* Ga4Al2BSb7 (space group R3m): PET-OMAD-S (machine-learned potential) V/N 27.1 Å3/atom
* ilmenite-type MgSiO3, +3% [0001] uniaxial strain: DFT (PBEsol) V/N 9.0 Å3/atom [experimental value: unstrained MgSiO3 (R-3): volume 8.75 Å³/atom (diffraction)]